Relaxed structures from a DFT study of Li on Al's site in MgAl2O4 (Fd-3m)

They can include metastable forms and reference structures, such as a clean host or a free molecule. Learned potentials proposed many of the starting structures, and made any amorphous part.

A periodic cell (Al23LiMg12O48, charge -2), relaxed in r2SCAN with forces of up to 0.14 eV/Å left:
84
Lattice="-8.0847 -4.0424 4.0424 -4.0424 4.0424 8.0847 -4.0424 8.0847 -4.0424" pbc="T T T"
Al -4.023 6.043 -2.043
Al -6.058 8.08 -2.01
O -5.959 6.181 -1.91
O -9.959 3.952 -0.132
O -4.168 6.201 -0.086
O -5.974 7.98 -0.102
Al -2.015 2.023 -0.003
Al -8.069 4.043 -0.014
Al -6.061 6.064 0
O -3.934 1.906 0.113
O -6.149 4.148 0.102
O -7.954 5.926 0.084
Mg -7.108 1.012 1.007
Mg -11.129 4.992 0.996
Mg -7.089 9.087 1.04
O -3.938 0.11 1.918
O -2.131 1.915 1.917
O -7.952 4.134 1.878
O -6.164 5.946 1.909
O -10.173 1.955 1.953
Al -4.041 2.021 2.021
Al -6.065 4.047 2.009
Al -8.099 6.085 2.042
O -8.248 7.921 1.973
Al -10.079 8.065 2.045
O -5.951 2.128 2.125
O -4.143 3.933 2.124
O -10.035 6.129 2.091
O -8.171 -0.125 2.159
O -12.257 3.953 2.166
Mg -9.079 3.092 3.046
Mg -5.08 7.083 3.047
Mg -5.048 -1.012 3.067
O -8.191 -1.937 3.935
O -4.147 2.136 3.929
O -5.943 3.934 3.929
O -8.244 6.019 3.882
O -10.145 7.922 3.879
O -9.967 -0.125 3.952
Al -8.083 0 4.043
Al -6.065 2.019 4.044
Al -4.036 4.042 4.037
Al -10.083 6.085 4.025
O -6.198 0.125 4.131
Al -12.139 4.043 4.056
Li -8.094 8.07 4.051
O -7.975 1.937 4.15
O -10.247 4.134 4.173
O -12.04 5.927 4.17
O -6.013 8.248 4.207
O -7.92 10.16 4.205
Mg -11.117 1.013 5.017
Mg -7.086 5.07 5.039
Mg -11.084 9.086 5.036
O -7.993 0.124 5.927
O -6.176 1.924 5.949
O -3.927 4.151 5.944
O -12.022 4.148 5.975
O -10.215 5.947 5.96
Al -6.085 8.105 6.039
Al -8.08 2.019 6.06
Al -10.115 4.047 6.059
Al -12.125 6.064 6.063
Al -14.135 8.08 6.067
O -7.919 8.247 6.107
O -9.999 2.128 6.174
O -8.195 3.934 6.182
O -14.034 6.181 6.166
O -5.947 6.16 6.178
O -12.227 7.979 6.15
Mg -9.077 7.083 7.045
Mg -9.058 -1.013 7.077
Mg -5.038 3.016 7.087
O -8.195 2.136 7.978
O -10.001 3.933 7.982
O -12.209 6.202 7.957
Al -10.104 2.021 8.084
Al -8.087 4.042 8.089
Al -14.168 6.041 8.101
O -10.207 0.109 8.187
O -12.012 1.906 8.19
O -6.18 4.151 8.198
O -10.208 1.915 9.994
Al -12.127 2.023 10.109

A periodic cell (Al23LiMg12O48, atomic moments summing to 1.7 μB), relaxed in r2SCAN:
84
Lattice="-8.0847 -4.0424 4.0424 -4.0424 4.0424 8.0847 -4.0424 8.0847 -4.0424" pbc="T T T"
Al -4.019 6.077 -2.007
O -5.942 6.173 -1.91
O -9.977 3.947 -0.122
O -4.156 6.188 -0.086
O -5.964 7.975 -0.104
Al -2.019 2.022 -0.001
Al -8.071 4.043 -0.012
Al -6.061 6.064 0
O -3.93 1.91 0.108
O -6.16 4.154 0.104
O -7.967 5.941 0.087
Mg -7.072 1.012 1.012
Mg -11.133 5.029 0.992
Mg -7.068 9.107 1.018
O -3.931 0.108 1.911
O -10.185 1.945 1.94
O -2.133 1.91 1.911
O -7.961 4.137 1.894
O -6.181 5.954 1.91
Al -10.092 0.026 2.035
Al -2.022 0 2.022
Al -4.04 2.021 2.021
Al -6.058 4.043 2.019
Al -8.104 6.047 2.009
O -8.248 7.917 1.995
O -8.177 -0.111 2.141
O -5.948 2.132 2.131
O -12.246 3.946 2.147
O -4.149 3.934 2.131
O -10.023 6.14 2.102
Mg -5.053 -1.012 3.031
Mg -9.075 3.057 3.05
Mg -5.058 7.064 3.027
O -8.197 -1.916 3.927
O -9.983 -0.112 3.948
O -4.151 2.132 3.934
O -5.95 3.934 3.933
O -8.245 6.037 3.879
O -10.129 7.918 3.877
Al -8.083 0 4.042
Al -6.062 2.021 4.042
Al -4.039 4.042 4.041
Al -10.116 6.048 4.021
O -6.181 0.111 4.136
Al -12.136 4.043 4.054
Li -8.086 8.078 4.051
O -7.968 1.916 4.157
O -10.231 4.138 4.163
O -12.038 5.941 4.158
O -6.033 8.253 4.206
O -7.919 10.133 4.205
Mg -11.113 1.012 5.052
Mg -7.064 5.058 5.06
Mg -11.107 9.106 5.057
O -7.99 0.111 5.943
O -10.214 5.954 5.944
Al -6.077 -0.026 6.049
O -6.171 1.898 5.954
O -12.021 4.154 5.965
O -3.932 4.15 5.952
Al -8.082 2.021 6.063
Al -10.105 4.043 6.066
Al -12.124 6.064 6.063
O -7.919 8.252 6.09
O -9.994 2.132 6.176
O -8.191 3.935 6.174
O -14.035 6.174 6.183
O -5.953 6.187 6.172
O -12.229 7.974 6.162
Mg -9.093 -1.012 7.072
Mg -5.059 3.027 7.065
Mg -9.097 7.065 7.066
O -8.191 2.132 7.974
O -9.994 3.934 7.975
O -12.211 6.187 7.968
Al -10.104 2.021 8.084
Al -8.084 4.042 8.085
Al -14.132 6.079 8.106
O -10.214 0.108 8.193
O -12.017 1.91 8.195
O -6.173 4.15 8.193
O -10.214 1.91 9.992
Al -10.102 0 10.102
Al -12.126 2.022 10.106

A periodic cell (Al23LiMg12O48, charge +2), relaxed in r2SCAN with forces of up to 0.25 eV/Å left:
84
Lattice="-8.0847 -4.0424 4.0424 -4.0424 4.0424 8.0847 -4.0424 8.0847 -4.0424" pbc="T T T"
Al -4.031 6.051 -2.024
Al -6.059 8.059 -2.019
O -5.93 6.158 -1.902
Al -2.068 4.047 -1.805
O -9.973 4.001 -0.125
O -4.118 6.177 -0.103
O -5.926 7.943 -0.109
Al -8.071 4.043 -0.012
Al -6.033 6.029 0.001
O -3.928 1.901 0.134
Al -2.023 1.996 0.051
O -6.178 4.111 0.097
O -7.934 5.986 0.173
Mg -6.956 9.176 0.933
Mg -7.111 1.021 1.009
Mg -11.101 5.09 1.017
O -10.142 1.816 1.803
O -3.929 0.084 1.929
O -7.964 4.085 1.891
O -6.116 5.843 1.908
O -2.135 1.876 1.952
Al -4.047 1.984 2.045
Al -6.047 3.969 2.019
O -8.253 -0.099 2.131
O -12.21 3.94 2.136
Al -8.006 5.959 2.086
O -9.888 6.263 2.059
O -5.957 2.085 2.15
O -4.153 3.889 2.157
O -7.541 7.976 2.424
Mg -4.994 7.003 2.924
Mg -9.102 2.993 3.019
Mg -5.048 -1.021 3.068
O -6.521 8.198 3.471
O -8.204 -1.9 3.941
O -8.252 5.985 3.912
O -10.123 7.932 3.87
O -9.991 -0.122 4.042
O -4.167 2.112 3.963
O -5.959 3.904 3.951
Al -12.114 4.039 4.031
Al -10.094 6.064 4.032
Al -8.09 -0.001 4.053
Al -6.068 2.005 4.064
Al -4.06 4.044 4.058
O -10.225 4.14 4.132
O -12.018 5.949 4.117
O -6.167 0.099 4.212
O -7.981 1.9 4.166
O -7.949 10.19 4.216
Li -8.274 8.045 4.272
Mg -11.105 9.126 5.042
Mg -11.143 1.003 5.105
Mg -7.059 5.04 5.08
O -12.023 4.185 5.934
O -10.224 5.968 5.935
O -8.071 0.122 5.954
O -6.182 1.867 5.983
O -3.949 4.183 5.958
Al -12.124 6.099 6.035
Al -6.263 -0.005 6.109
Al -8.132 2.045 6.068
Al -10.108 4.067 6.064
O -14.032 6.288 6.112
O -7.91 8.233 6.088
O -10.034 2.166 6.181
O -8.204 3.937 6.188
O -5.983 6.217 6.187
O -12.22 8.017 6.177
Mg -9.143 -1.001 7.1
Mg -5.077 3.044 7.057
Mg -9.082 7.045 7.07
O -12.299 6.14 7.935
O -8.216 2.139 7.973
O -10.013 3.958 7.975
Al -14.209 6.17 8.003
Al -10.129 2.059 8.09
Al -8.101 4.042 8.105
O -10.242 0.155 8.192
O -12.052 1.936 8.209
O -6.184 4.146 8.205
O -10.234 1.958 9.998
Al -10.101 0.075 10.085
Al -12.149 2.039 10.113

A periodic cell (Al23LiMg12O48, charge +2, atomic moments summing to 3.5 μB), relaxed in r2SCAN:
84
Lattice="-8.0847 -4.0424 4.0424 -4.0424 4.0424 8.0847 -4.0424 8.0847 -4.0424" pbc="T T T"
Al -4.009 6.103 -1.98
O -5.929 6.171 -1.911
O -9.982 3.953 -0.122
O -4.153 6.184 -0.083
O -5.96 7.972 -0.104
Al -2.02 2.029 0.001
Al -8.068 4.043 -0.014
Al -6.061 6.064 0
O -3.927 1.915 0.104
O -6.163 4.155 0.103
O -7.97 5.945 0.083
Mg -7.055 1.012 1.014
Mg -11.141 5.043 0.985
Mg -7.061 9.114 1.019
O -3.93 0.109 1.905
O -10.185 1.95 1.94
O -2.135 1.909 1.907
O -7.961 4.131 1.899
O -6.195 5.956 1.91
Al -2.029 0.005 2.022
Al -4.04 2.021 2.021
Al -6.051 4.038 2.02
Al -8.114 6.023 1.981
O -8.261 7.909 2.02
O -8.173 -0.105 2.135
Al -10.065 0.038 2.06
O -5.945 2.133 2.136
O -4.151 3.934 2.137
O -12.247 3.953 2.143
O -10.023 6.135 2.102
Mg -5.054 -1.012 3.014
Mg -5.06 7.056 3.021
Mg -9.067 3.042 3.058
O -8.203 -1.904 3.922
O -4.154 2.128 3.937
O -5.951 3.931 3.931
O -8.257 6.032 3.868
O -10.103 7.909 3.864
O -9.99 -0.104 3.952
Al -8.083 0 4.042
Al -6.061 2.014 4.041
Al -4.039 4.042 4.041
Al -10.144 6.024 4.011
Li -8.085 8.081 4.047
O -6.175 0.104 4.133
Al -12.139 4.043 4.057
O -7.962 1.903 4.162
O -10.226 4.132 4.164
O -12.042 5.944 4.154
O -6.061 8.261 4.22
O -7.909 10.139 4.216
Mg -11.111 1.012 5.07
Mg -7.05 5.05 5.075
Mg -11.105 9.113 5.063
O -7.992 0.104 5.949
O -10.214 5.956 5.93
Al -6.101 -0.037 6.024
O -6.167 1.883 5.958
O -12.021 4.155 5.962
O -3.93 4.153 5.953
Al -8.084 2.014 6.064
Al -10.105 4.037 6.074
Al -12.125 6.064 6.063
O -7.905 8.261 6.062
O -9.989 2.133 6.179
O -8.193 3.931 6.174
O -14.035 6.171 6.196
O -5.956 6.202 6.169
O -12.228 7.973 6.165
Mg -9.111 -1.012 7.071
Mg -5.074 3.035 7.051
Mg -9.103 7.057 7.065
O -8.187 2.128 7.971
O -9.988 3.933 7.974
O -12.208 6.183 7.972
Al -10.104 2.021 8.084
Al -8.084 4.043 8.086
Al -14.105 6.103 8.116
O -10.22 0.109 8.195
O -12.02 1.915 8.198
O -6.172 4.154 8.195
O -10.218 1.909 9.989
Al -10.103 0.005 10.096
Al -12.124 2.029 10.105

A periodic cell (Al23LiMg12O48, charge -1, atomic moments summing to 0.8 μB), relaxed in r2SCAN with forces of up to 0.12 eV/Å left:
84
Lattice="-8.0847 -4.0424 4.0424 -4.0424 4.0424 8.0847 -4.0424 8.0847 -4.0424" pbc="T T T"
Al -4.022 6.051 -2.016
Al -6.063 8.08 -2.017
O -5.951 6.176 -1.911
O -9.973 3.94 -0.126
O -4.162 6.195 -0.085
O -5.968 7.975 -0.107
Al -2.021 2.023 -0.003
Al -8.071 4.04 -0.015
Al -6.063 6.062 -0.002
O -3.935 1.907 0.109
O -6.157 4.149 0.104
O -7.964 5.929 0.082
Mg -7.091 1.01 1.01
Mg -11.133 5.009 0.992
Mg -7.08 9.091 1.029
O -3.937 0.107 1.912
O -10.178 1.946 1.946
O -2.133 1.91 1.913
O -7.96 4.139 1.887
O -6.175 5.95 1.906
Al -4.042 2.019 2.019
Al -6.064 4.045 2.014
Al -8.105 6.072 2.015
O -8.245 7.921 1.986
Al -10.095 8.062 2.03
O -8.178 -0.12 2.148
O -5.951 2.129 2.127
O -4.148 3.932 2.127
O -10.032 6.134 2.095
O -12.251 3.941 2.152
Mg -5.052 -1.014 3.048
Mg -9.079 3.071 3.047
Mg -5.072 7.074 3.037
O -8.196 -1.928 3.929
O -9.977 -0.119 3.947
O -4.149 2.133 3.929
O -5.95 3.932 3.931
O -8.249 6.027 3.877
O -10.139 7.92 3.879
Al -8.084 -0.001 4.041
Al -6.064 2.017 4.042
Al -4.04 4.04 4.039
Al -10.108 6.074 4.021
Li -8.072 8.066 4.041
O -6.191 0.115 4.135
Al -12.139 4.041 4.055
O -7.973 1.925 4.152
O -10.238 4.141 4.164
O -12.041 5.93 4.161
O -6.037 8.243 4.199
O -7.92 10.144 4.205
Mg -11.116 1.01 5.034
Mg -7.076 5.064 5.049
Mg -11.096 9.092 5.044
O -7.991 0.116 5.934
O -6.177 1.91 5.949
O -3.933 4.149 5.948
O -12.021 4.149 5.968
O -10.219 5.95 5.951
Al -8.084 2.017 6.061
Al -10.111 4.045 6.061
Al -12.126 6.062 6.062
Al -14.143 8.079 6.063
Al -6.073 8.103 6.051
O -7.926 8.245 6.092
O -9.999 2.13 6.174
O -8.194 3.932 6.176
O -14.035 6.175 6.173
O -5.952 6.171 6.174
O -12.232 7.975 6.156
Mg -9.077 -1.013 7.073
Mg -5.055 3.018 7.072
Mg -9.088 7.074 7.053
O -8.196 2.133 7.976
O -9.999 3.932 7.977
O -12.21 6.193 7.963
Al -10.106 2.02 8.083
Al -8.087 4.041 8.085
Al -14.142 6.049 8.103
O -10.212 0.107 8.19
O -12.016 1.906 8.191
O -6.177 4.15 8.193
O -10.213 1.909 9.992
Al -12.128 2.022 10.105

A periodic cell (Al23LiMg12O48, charge +1, atomic moments summing to 0.9 μB), relaxed in r2SCAN with forces of up to 0.13 eV/Å left:
84
Lattice="-8.0847 -4.0424 4.0424 -4.0424 4.0424 8.0847 -4.0424 8.0847 -4.0424" pbc="T T T"
Al -4.034 6.034 -2.011
Al -6.052 8.055 -2.016
O -5.932 6.157 -1.905
Al -2.079 4.042 -1.788
O -9.98 3.992 -0.121
O -4.121 6.177 -0.098
O -5.92 7.949 -0.119
Al -8.073 4.044 -0.007
Al -6.037 6.032 0
O -3.927 1.899 0.138
Al -2.022 1.995 0.052
O -6.179 4.109 0.099
O -7.933 5.987 0.167
Mg -6.944 9.171 0.933
Mg -7.113 1.019 1.008
Mg -11.091 5.09 1.023
O -10.15 1.807 1.803
O -3.928 0.083 1.93
O -2.131 1.876 1.949
O -7.971 4.092 1.893
O -6.115 5.843 1.908
Al -4.046 1.986 2.044
Al -6.053 3.976 2.017
O -8.255 -0.098 2.136
O -12.199 3.928 2.124
Al -8 5.979 2.088
O -9.894 6.269 2.07
O -5.96 2.087 2.151
O -4.153 3.89 2.155
O -7.565 7.992 2.382
Mg -5.012 7.018 2.922
Mg -9.105 2.996 3.012
Mg -5.046 -1.02 3.069
O -6.54 8.203 3.453
O -8.2 -1.903 3.945
O -8.246 5.989 3.915
O -10.118 7.942 3.875
O -9.99 -0.119 4.049
O -4.161 2.109 3.962
O -5.958 3.902 3.953
Al -12.11 4.037 4.029
Al -10.086 6.065 4.037
Al -8.095 -0.001 4.061
Al -6.067 2.006 4.064
Al -4.061 4.046 4.056
O -10.221 4.14 4.128
O -12.015 5.951 4.119
O -6.171 0.099 4.212
O -7.983 1.9 4.165
O -7.948 10.185 4.215
Li -8.268 8.031 4.265
Mg -11.109 9.121 5.046
Mg -11.147 1.007 5.107
Mg -7.064 5.039 5.077
O -12.022 4.179 5.933
O -10.218 5.966 5.94
O -8.067 0.118 5.959
O -6.182 1.87 5.981
O -3.951 4.185 5.957
Al -12.12 6.097 6.035
Al -6.264 -0.002 6.115
Al -8.131 2.044 6.071
Al -10.11 4.067 6.059
O -14.029 6.293 6.106
O -7.911 8.226 6.097
O -10.029 2.163 6.182
O -8.2 3.933 6.187
O -5.981 6.213 6.19
O -12.22 8.019 6.179
Mg -9.139 -1.003 7.103
Mg -5.078 3.048 7.052
Mg -9.081 7.051 7.075
O -12.294 6.138 7.931
O -8.218 2.139 7.977
O -10.013 3.958 7.976
Al -14.201 6.156 7.993
Al -10.13 2.059 8.089
Al -8.099 4.041 8.103
O -10.243 0.155 8.189
O -12.056 1.943 8.203
O -6.177 4.146 8.204
O -10.237 1.957 10.001
Al -10.098 0.072 10.087
Al -12.15 2.04 10.112

A periodic cell (Al51LiMg26O104, charge -2), relaxed in r2SCAN:
182
Lattice="12.1271 4.0424 0 4.0424 0 12.1271 0 -12.1271 4.0424" pbc="T T T"
Al 6.056 2.019 0.005
Mg 9.078 1.018 1.018
O 1.916 -2.117 1.921
O 9.987 -2.134 1.913
O 4.166 0.077 1.869
O 12.237 0.127 1.92
Al 2.023 -4.033 2.025
Al 8.083 -2.023 2.022
Al 6.056 0.005 2.018
Al 12.126 2.028 2.029
O 3.936 -4.145 2.133
O 6.178 -1.913 2.134
O 7.975 -0.115 2.135
O 10.208 2.128 2.132
Mg 7.075 -5.051 3.043
Mg 3.036 -0.967 3.039
Mg 11.11 -1.002 3.017
O 6.181 -8.189 3.935
O 12.006 -5.96 3.912
O 3.935 -5.944 3.931
O 10.208 -4.153 3.911
O 2.13 -4.146 3.928
O 7.976 -1.913 3.933
O 6.175 -0.112 3.937
O 11.999 2.123 3.938
Al 8.084 -8.084 4.047
Al 2.017 -6.069 4.039
Al 10.106 -6.064 4.038
Al 4.041 -4.039 4.046
Al 12.123 -4.034 4.028
Al 6.061 -2.015 4.044
Al 8.077 0.002 4.046
Al 10.091 2.019 4.043
O 4.166 -10.257 4.116
O 1.872 -7.961 4.115
O 9.999 -7.979 4.149
O 8.203 -6.174 4.149
O 5.954 -3.922 4.15
O 4.148 -2.124 4.149
O 12.225 -2.11 4.137
O 9.991 0.106 4.15
O 1.867 0.077 4.168
O 8.19 1.904 4.152
Mg 0.986 -11.14 5.029
Mg 9.113 -3.026 5.044
Mg 5.039 1.038 5.043
Mg 5.038 -7.085 5.08
Mg 13.139 1.013 5.051
O 5.963 -10.226 5.943
O 8.198 -7.978 5.949
O 1.902 -6.163 5.938
O 10.007 -6.171 5.948
O 4.149 -3.927 5.949
O 12.202 -3.919 5.908
O 3.874 -8.254 6.001
O 5.954 -2.127 5.95
O 8.197 0.104 5.956
O 9.994 1.902 5.956
Al 4.017 -10.085 6.084
O 2.086 -10.041 6.128
Al 2.041 -8.109 6.081
Al 10.098 -8.083 6.068
Al 8.087 -6.059 6.071
O 7.99 -4.141 6.149
Al 6.069 -4.045 6.07
Al 4.043 -2.021 6.064
Al 12.135 -2.027 6.057
Al 10.106 0 6.064
O 12.001 -8.203 6.175
O 6.187 -5.942 6.162
O 2.131 -1.915 6.177
O 10.219 -1.902 6.171
O 3.936 -0.115 6.178
O 12.016 -0.104 6.171
Mg 7.046 -9.08 7.089
Mg 3.045 -5.08 7.084
Mg 11.151 -5.051 7.076
Mg 7.074 -1.013 7.076
O 3.873 -10.169 7.917
O 1.961 -8.254 7.915
O 10.198 -8.204 7.98
O 8.012 -5.915 7.959
O 6.219 -4.119 7.959
O 3.937 -1.918 7.978
O 12.023 -1.904 7.976
O 10.222 -0.106 7.977
Al 2.039 -10.086 8.062
Li 4.037 -8.092 8.089
Al 12.113 -8.088 8.098
Al 6.045 -6.084 8.108
Al 8.099 -4.039 8.071
Al 10.12 -2.019 8.083
Al 4.044 -0.004 8.081
Al 12.136 -0.001 8.081
Al 14.152 2.016 8.083
O 12.201 -6.212 8.21
O 10.014 -3.923 8.189
O 8.213 -2.123 8.189
O 5.955 0.104 8.199
O 14.037 0.113 8.191
O 12.236 1.913 8.194
O 6.126 -7.916 8.256
O 4.213 -5.997 8.253
Mg 9.06 -7.077 9.094
Mg 5.049 -3.076 9.087
Mg 13.167 -3.047 9.081
Mg 9.102 1.002 9.11
O 12.222 -7.986 10.02
O 14.025 -6.185 10.008
O 5.999 -6.128 10.043
O 8.212 -3.924 9.994
O 10.004 -2.128 9.994
O 4.149 0.102 9.994
O 12.238 0.116 9.993
O 14.033 1.914 9.993
Al 8.077 -10.1 10.114
Al 6.044 -8.06 10.089
Al 14.143 -8.082 10.1
Al 4.067 -6.085 10.085
Al 12.124 -6.069 10.098
Al 10.114 -4.044 10.1
Al 8.086 -2.028 10.098
Al 6.062 -0.009 10.102
Al 14.156 -0.004 10.109
Al 12.129 2.023 10.105
O 6.183 -10.006 10.232
O 4.21 -7.917 10.166
O 10.205 -5.956 10.221
O 12.014 -4.15 10.22
O 6.169 -1.926 10.206
O 14.249 -1.9 10.227
O 7.975 -0.128 10.207
O 10.224 2.133 10.215
O 8.01 -8.208 10.262
O 3.919 -4.118 10.259
Mg 3.046 -9.084 11.09
Mg 11.099 -9.101 11.125
Mg 7.099 -5.03 11.141
Mg 11.134 -1.017 11.109
Mg 15.158 3.023 11.113
O 7.987 -10.016 12.033
O 14.258 -8.204 12.019
O 12.009 -5.953 12.02
O 10.213 -4.148 12.02
O 7.977 -1.923 12.005
O 6.168 -0.125 12.003
O 14.236 -0.098 12.03
O 12.019 2.134 12.012
Al 6.068 -10.1 12.13
O 6.213 -8.209 12.055
Al 8.088 -8.092 12.142
Al 10.105 -6.063 12.131
O 3.919 -5.913 12.053
Al 4.034 -4.035 12.134
Al 12.127 -4.043 12.122
Al 6.064 -2.021 12.127
Al 14.155 -2.019 12.123
Al 8.093 -0.008 12.12
O 4.15 -10.225 12.238
O 14.03 -3.937 12.235
O 4.151 -2.12 12.25
O 12.235 -2.134 12.242
O 10.018 0.099 12.225
O 10.004 -7.974 12.259
O 8.207 -6.167 12.257
O 5.959 -3.917 12.251
Mg 5.052 -7.076 13.107
Mg 13.137 -7.076 13.126
Mg 9.097 -3.023 13.141
O 5.956 -10.224 14.048
O 10.002 -6.168 14.048
O 12.231 -3.936 14.037
Al 4.043 -10.106 14.138
O 8.203 -7.975 14.058
Al 14.146 -4.046 14.134
O 3.924 -8.194 14.239
Al 10.108 -8.081 14.162
Al 8.085 -6.063 14.159
O 14.253 -5.959 14.249
O 6.171 -5.945 14.249
O 12.023 -8.191 14.259
Mg 7.075 -9.093 15.19

A periodic cell (Al23LiMg12O48, charge -2), relaxed in HSE06:
84
Lattice="-8.0847 -4.0424 4.0424 -4.0424 4.0424 8.0847 -4.0424 8.0847 -4.0424" pbc="T T T"
Al -4.022 6.043 -2.041
Al -6.057 8.079 -2.01
O -5.958 6.181 -1.91
O -9.959 3.953 -0.132
O -4.169 6.203 -0.083
O -5.973 7.977 -0.103
Al -2.016 2.025 -0.004
Al -8.07 4.043 -0.013
Al -6.062 6.064 0
O -3.933 1.906 0.114
O -6.15 4.15 0.103
O -7.954 5.924 0.082
Mg -7.106 1.013 1.008
Mg -11.13 4.993 0.995
Mg -7.091 9.084 1.038
O -3.937 0.11 1.916
O -2.132 1.913 1.914
O -7.951 4.133 1.878
O -6.164 5.947 1.909
O -10.173 1.957 1.952
Al -4.04 2.021 2.021
Al -6.066 4.049 2.009
Al -8.101 6.085 2.04
O -8.249 7.918 1.969
Al -10.078 8.06 2.046
O -5.948 2.13 2.127
O -4.144 3.932 2.126
O -10.035 6.127 2.091
O -8.172 -0.124 2.159
O -12.257 3.953 2.165
Mg -9.078 3.09 3.047
Mg -5.079 7.087 3.05
Mg -5.049 -1.013 3.065
O -8.193 -1.937 3.932
O -4.148 2.137 3.927
O -5.943 3.932 3.928
O -8.248 6.01 3.877
O -10.151 7.919 3.876
O -9.966 -0.124 3.953
Al -8.083 0 4.042
Al -6.065 2.018 4.046
Al -4.037 4.043 4.039
Al -10.085 6.084 4.024
Li -8.092 8.072 4.049
O -6.2 0.124 4.131
Al -12.138 4.043 4.054
O -7.972 1.937 4.153
O -10.247 4.133 4.174
O -12.042 5.925 4.171
O -6.01 8.252 4.209
O -7.916 10.166 4.209
Mg -11.117 1.013 5.019
Mg -7.087 5.069 5.037
Mg -11.086 9.084 5.034
O -7.993 0.124 5.925
O -6.175 1.921 5.95
O -3.926 4.153 5.944
O -12.021 4.15 5.974
O -10.215 5.947 5.96
Al -6.087 8.109 6.038
Al -8.079 2.018 6.06
Al -10.115 4.049 6.059
Al -12.125 6.064 6.064
Al -14.134 8.079 6.068
O -7.917 8.25 6.111
O -9.997 2.13 6.177
O -8.196 3.932 6.182
O -14.035 6.181 6.166
O -5.948 6.163 6.177
O -12.228 7.977 6.151
Mg -9.075 7.086 7.046
Mg -9.06 -1.013 7.076
Mg -5.035 3.016 7.089
O -8.197 2.137 7.977
O -9.999 3.932 7.981
O -12.207 6.203 7.956
Al -10.104 2.021 8.085
Al -8.086 4.043 8.088
Al -14.167 6.042 8.102
O -10.209 0.111 8.188
O -12.01 1.906 8.192
O -6.18 4.154 8.199
O -10.21 1.912 9.992
Al -12.129 2.025 10.109

A periodic cell (Al23LiMg12O48, net moment 2 μB), relaxed in HSE06:
84
Lattice="-8.0847 -4.0424 4.0424 -4.0424 4.0424 8.0847 -4.0424 8.0847 -4.0424" pbc="T T T"
Al -2.047 4.065 -2.029
Al -6.06 8.072 -2.024
Al -4.019 6.041 -1.916
O -5.942 6.17 -1.893
O -9.982 3.932 -0.118
O -5.948 7.981 -0.108
Al -2.024 2.03 -0.007
Al -8.058 4.042 -0.014
Al -6.063 6.073 0.023
O -4.158 6.21 -0.048
O -3.93 1.903 0.114
O -6.161 4.167 0.112
O -7.972 5.961 0.122
Mg -7.071 1.006 1.012
Mg -11.131 5.033 0.992
Mg -7.001 9.167 0.971
O -3.928 0.101 1.914
O -2.127 1.9 1.912
O -10.192 1.95 1.933
O -7.961 4.104 1.881
O -6.186 5.946 1.927
O -8.247 7.922 1.892
Al -4.037 2.014 2.018
Al -6.05 4.032 2.018
Al -8.103 5.968 2.047
O -8.194 -0.111 2.13
O -5.942 2.121 2.131
O -12.238 3.915 2.127
O -4.146 3.926 2.129
O -10.018 6.15 2.093
Mg -5.055 -1.018 3.028
Mg -5.083 7.099 3.049
Mg -9.084 3.056 3.057
O -10.048 7.957 3.85
O -8.201 -1.923 3.919
O -9.982 -0.113 3.945
O -4.149 2.133 3.931
O -5.947 3.922 3.933
O -8.235 6.025 3.862
Al -8.101 -0.001 4.025
Al -6.063 2.013 4.037
Al -4.041 4.05 4.032
Al -10.083 6.071 4.021
O -6.179 0.104 4.147
O -7.968 1.911 4.148
Al -12.122 4.056 4.067
O -10.239 4.142 4.163
O -12.026 5.953 4.151
O -6.124 8.278 4.168
O -7.918 10.226 4.199
Li -8.095 7.862 4.282
Mg -7.085 5.056 5.034
Mg -11.075 9.09 5.03
Mg -11.11 1.005 5.053
O -8.01 0.11 5.928
O -6.183 1.891 5.944
O -3.93 4.155 5.943
O -10.199 5.969 5.941
O -12.021 4.173 5.975
Al -6.143 -0.03 6.067
Al -8.098 2.024 6.055
Al -10.108 4.052 6.062
Al -12.1 6.079 6.054
O -7.938 8.268 6.107
O -9.997 2.137 6.174
O -8.19 3.929 6.175
O -14.016 6.193 6.183
O -5.963 6.178 6.16
O -12.221 7.996 6.167
Mg -5.122 3.079 7.001
Mg -9.094 -1.01 7.069
Mg -9.081 7.085 7.079
O -8.191 2.128 7.971
O -9.992 3.932 7.973
O -12.189 6.195 7.962
Al -10.105 2.022 8.08
Al -8.088 4.039 8.086
Al -14.064 6.056 8.109
O -10.216 0.108 8.192
O -12.021 1.916 8.188
O -6.177 4.151 8.194
O -10.219 1.912 9.989
Al -10.097 0.01 10.103
Al -12.135 2.031 10.096
